First-principles data

GGA-PBE predicts that B2 ZrRu has a lattice constant a of 3.270 Å. When it is measured, a = 3.253 Å (diffraction).